First-principles data

crystal, symmetry, case, functional, result, measured
Hf2CN, "R-3m, #166", "Mo substituting for Hf (next to 3 C and 3 N), under -0.5% of biaxial strain in the (0001) plane ({111} on the underlying cubic axes), 1 in 16", PET-MAD-S 1.6 (machine-learned potential), ΔE_sub 2.52 eV, -
W2S3Se, "P2_1/m, #11", -, LDA, theoretical band-gap energy 0.77 eV, -
LiMg2Pt, Fm-3m, -, LDA, density of states within about 0.2 eV of the Fermi energy 0.366 states/eV per atom; mean Fermi speed 8.125 10⁵ m/s, -
Na2ClBr, "R-3m, #166", "neutral Na vacancy defect, 28-atom cell", r2SCAN+rVV10, net spin magnetic moment per cell 1 μ_B; largest local magnetic moment (spin contribution) 0.175 μ_B, -
Sn2ZrTiS8, P2/m, -, PBE+D3(BJ), theoretical band-gap energy 0.00 eV, -
Pd2Zn, "Pnma, #62", -, PBE, lattice constant a 5.404 Å; unit cell dimension b 4.194 Å; cell length c 7.846 Å, "a = 5.35, b = 4.14, c = 7.65 Å (on the paper's own axes)"
beta-AlPt, -, "(110) surface, 8.7 Å film", PBE, density of states within about 0.2 eV of the Fermi energy 0.390 states/eV per atom, -
Mg2BrCl3, -, freestanding sheet, r2SCAN, ⟨d_NN⟩ 2.479 Å; thickness t measured between outermost atomic centres 3.718 Å; lattice constant a 3.649 Å; unit cell dimension b 6.290 Å; mean Cl–neighbor distance (2 nearest neighbors) 2.547 Å; mean Br–neighbor distance (2 nearest neighbors) 2.511 Å, -